Computed values

## KAsF6 in R-3
r2SCAN results
net moment: 0.00 μB per atom

## rhombohedral BaCeO3 in R-3c
r2SCAN results
calculated band gap: 2.52 eV
observed: BaCeO3 (Pnma): band gap = 4.1 eV (optical absorption)